YbNiO3 perovskite (space group P21/c) was studied in r²SCAN+U, where its Pugh's ratio B/G equals 2.29, its longitudinal sound velocity equals 5.87 km s⁻¹, its transverse sound velocity equals 3.08 km s⁻¹, its average sound velocity equals 3.45 km s⁻¹, its Debye temperature TD equals 471 K and its minimum lattice thermal conductivity κ_min equals 1.4 W/(m·K).
As measured, U2RhIn8 (P4/mmm) has a Debye temperature of 150 K (tetragonal Ho2CoGa8-type, single crystal, calorimetric, specific heat). U2RhIn8 (space group P4/mmm) was studied in r²SCAN (remark: metallic, and in good metals electrons carry most of the heat), where its Pugh's ratio B/G equals 1.68, its longitudinal sound velocity equals 3.80 km s⁻¹, its transverse sound velocity equals 2.19 km s⁻¹, its average sound velocity equals 2.43 km s⁻¹, its Debye temperature TD equals 252 K and its minimum lattice thermal conductivity κ_min equals 0.55 W/(m·K).
CoNi6Ga (space group P4/mmm) was studied in r²SCAN (remark: metallic, and in good metals electrons carry most of the heat), where its Pugh's ratio B/G equals 2.09, its longitudinal sound velocity equals 6.10 km s⁻¹, its transverse sound velocity equals 3.30 km s⁻¹, its average sound velocity equals 3.68 km s⁻¹, its Debye temperature TD equals 495 K and its minimum lattice thermal conductivity κ_min equals 1.4 W/(m·K).
HfNi4Al3 (space group R-3m) was studied in r²SCAN (remark: metallic, and in good metals electrons carry most of the heat), where its Pugh's ratio B/G equals 2.89, its longitudinal sound velocity equals 5.60 km s⁻¹, its transverse sound velocity equals 2.72 km s⁻¹, its average sound velocity equals 3.06 km s⁻¹, its Debye temperature TD equals 389 K and its minimum lattice thermal conductivity κ_min equals 1.1 W/(m·K).
Fe2CuAl2 (space group R-3m) was studied in r²SCAN (remark: metallic, and in good metals electrons carry most of the heat), where its Pugh's ratio B/G equals 2.37, its longitudinal sound velocity equals 6.09 km s⁻¹, its transverse sound velocity equals 3.16 km s⁻¹, its average sound velocity equals 3.54 km s⁻¹, its Debye temperature TD equals 454 K and its minimum lattice thermal conductivity κ_min equals 1.3 W/(m·K).
Within r²SCAN, Hf3Pt12In (space group P4/mmm) (remark: metallic, and in good metals electrons carry most of the heat) is found to have a Pugh's ratio B/G of 2.43, a longitudinal sound velocity of 4.38 km s⁻¹, a transverse sound velocity of 2.26 km s⁻¹, an average sound velocity of 2.53 km s⁻¹, a Debye temperature TD of 298 K and a minimum lattice thermal conductivity κ_min of 0.78 W/(m·K).
Within r²SCAN, Sr4ZrN4 (space group P-1) is found to have a Pugh's ratio B/G of 2.41, a longitudinal sound velocity of 4.95 km s⁻¹, a transverse sound velocity of 2.56 km s⁻¹, an average sound velocity of 2.86 km s⁻¹, a Debye temperature TD of 315 K and a minimum lattice thermal conductivity κ_min of 0.77 W/(m·K).
Pd6Bi2P (space group Fm-3m) was studied in r²SCAN (remark: metallic, and in good metals electrons carry most of the heat), where its Pugh's ratio B/G equals 7.09, its longitudinal sound velocity equals 3.76 km s⁻¹, its transverse sound velocity equals 1.29 km s⁻¹, its average sound velocity equals 1.47 km s⁻¹, its Debye temperature TD equals 168 K and its minimum lattice thermal conductivity κ_min equals 0.52 W/(m·K).
Within r²SCAN+rVV10, C8H16N2O2 (space group P21/c) is found to have a Pugh's ratio B/G of 1.90, a longitudinal sound velocity of 4.17 km s⁻¹, a transverse sound velocity of 2.32 km s⁻¹, an average sound velocity of 2.58 km s⁻¹, a Debye temperature TD of 377 K and a minimum lattice thermal conductivity κ_min of 1.2 W/(m·K).
LaNiIrAl5 (space group Imm2) was studied in r²SCAN (remark: metallic, and in good metals electrons carry most of the heat), where its Pugh's ratio B/G equals 1.70, its longitudinal sound velocity equals 5.46 km s⁻¹, its transverse sound velocity equals 3.13 km s⁻¹, its average sound velocity equals 3.48 km s⁻¹, its Debye temperature TD equals 397 K and its minimum lattice thermal conductivity κ_min equals 0.96 W/(m·K).
Within r²SCAN, Mg5Ag6In (space group Immm) (remark: metallic, and in good metals electrons carry most of the heat) is found to have a Pugh's ratio B/G of 2.35, a longitudinal sound velocity of 4.15 km s⁻¹, a transverse sound velocity of 2.16 km s⁻¹, an average sound velocity of 2.42 km s⁻¹, a Debye temperature TD of 273 K and a minimum lattice thermal conductivity κ_min of 0.68 W/(m·K).
Mg5Ru (space group C2/m) was studied in r²SCAN (remark: metallic, and in good metals electrons carry most of the heat), where its Pugh's ratio B/G equals 1.49, its longitudinal sound velocity equals 5.60 km s⁻¹, its transverse sound velocity equals 3.33 km s⁻¹, its average sound velocity equals 3.69 km s⁻¹, its Debye temperature TD equals 409 K and its minimum lattice thermal conductivity κ_min equals 0.95 W/(m·K).
Within r²SCAN, Ta2V3Mo3 (space group Immm) (remark: metallic, and in good metals electrons carry most of the heat) is found to have a Pugh's ratio B/G of 4.07, a longitudinal sound velocity of 5.17 km s⁻¹, a transverse sound velocity of 2.22 km s⁻¹, an average sound velocity of 2.51 km s⁻¹, a Debye temperature TD of 302 K and a minimum lattice thermal conductivity κ_min of 0.87 W/(m·K).
Li5Fe5Si7O24 (space group P1) was studied in r²SCAN+U, where its Pugh's ratio B/G equals 1.97, its longitudinal sound velocity equals 5.87 km s⁻¹, its transverse sound velocity equals 3.23 km s⁻¹, its average sound velocity equals 3.60 km s⁻¹, its Debye temperature TD equals 448 K and its minimum lattice thermal conductivity κ_min equals 1.2 W/(m·K).
Y10Sn3Sb3 (space group P-62m) was studied in r²SCAN (remark: metallic, and in good metals electrons carry most of the heat), where its Pugh's ratio B/G equals 1.52, its longitudinal sound velocity equals 4.64 km s⁻¹, its transverse sound velocity equals 2.74 km s⁻¹, its average sound velocity equals 3.04 km s⁻¹, its Debye temperature TD equals 298 K and its minimum lattice thermal conductivity κ_min equals 0.61 W/(m·K).
Co4Ni5 (space group I4/mmm) was studied in r²SCAN (remark: metallic, and in good metals electrons carry most of the heat), where its Pugh's ratio B/G equals 2.41, its longitudinal sound velocity equals 6.09 km s⁻¹, its transverse sound velocity equals 3.15 km s⁻¹, its average sound velocity equals 3.52 km s⁻¹, its Debye temperature TD equals 478 K and its minimum lattice thermal conductivity κ_min equals 1.4 W/(m·K).
orthorhombic lanthanum scandate was studied in r²SCAN, where its Pugh's ratio B/G equals 1.94, its longitudinal sound velocity equals 6.99 km s⁻¹, its transverse sound velocity equals 3.86 km s⁻¹, its average sound velocity equals 4.30 km s⁻¹, its Debye temperature TD equals 541 K and its minimum lattice thermal conductivity κ_min equals 1.5 W/(m·K).
Within r²SCAN+rVV10, Ca2YAgSe4 (space group P2/m) is found to have a Pugh's ratio B/G of 1.96, a longitudinal sound velocity of 4.53 km s⁻¹, a transverse sound velocity of 2.50 km s⁻¹, an average sound velocity of 2.78 km s⁻¹, a Debye temperature TD of 284 K and a minimum lattice thermal conductivity κ_min of 0.62 W/(m·K).
RbInS2 (space group C2/c) was studied in r²SCAN+rVV10, where its Pugh's ratio B/G equals 2.56, its longitudinal sound velocity equals 3.47 km s⁻¹, its transverse sound velocity equals 1.76 km s⁻¹, its average sound velocity equals 1.97 km s⁻¹, its Debye temperature TD equals 190 K and its minimum lattice thermal conductivity κ_min equals 0.41 W/(m·K).
Within r²SCAN, Sc3FeGa3Ge2 (space group P-62m) (remark: metallic, and in good metals electrons carry most of the heat) is found to have a Pugh's ratio B/G of 1.43, a longitudinal sound velocity of 5.66 km s⁻¹, a transverse sound velocity of 3.41 km s⁻¹, an average sound velocity of 3.77 km s⁻¹, a Debye temperature TD of 437 K and a minimum lattice thermal conductivity κ_min of 1.1 W/(m·K).
Within r²SCAN, HfNiPdZn (space group F-43m) (remark: metallic, and in good metals electrons carry most of the heat) is found to have a Pugh's ratio B/G of 4.47, a longitudinal sound velocity of 4.35 km s⁻¹, a transverse sound velocity of 1.80 km s⁻¹, an average sound velocity of 2.04 km s⁻¹, a Debye temperature TD of 247 K and a minimum lattice thermal conductivity κ_min of 0.73 W/(m·K).
GaPTeS3 (space group P1) was studied in r²SCAN+rVV10, where its Pugh's ratio B/G equals 1.60, its longitudinal sound velocity equals 3.65 km s⁻¹, its transverse sound velocity equals 2.13 km s⁻¹, its average sound velocity equals 2.36 km s⁻¹, its Debye temperature TD equals 240 K and its minimum lattice thermal conductivity κ_min equals 0.51 W/(m·K).
Within r²SCAN, tetragonal CeC2 (space group I4/mmm) (remark: metallic, and in good metals electrons carry most of the heat) is found to have a Pugh's ratio B/G of 2.00, a longitudinal sound velocity of 4.82 km s⁻¹, a transverse sound velocity of 2.64 km s⁻¹, an average sound velocity of 2.94 km s⁻¹, a Debye temperature TD of 351 K and a minimum lattice thermal conductivity κ_min of 0.90 W/(m·K).
Within r²SCAN+U, FeZrF6 (space group P-1) is found to have a Pugh's ratio B/G of 0.61, a longitudinal sound velocity of 2.77 km s⁻¹, a transverse sound velocity of 1.99 km s⁻¹, an average sound velocity of 2.15 km s⁻¹, a Debye temperature TD of 257 K and a minimum lattice thermal conductivity κ_min of 0.60 W/(m·K).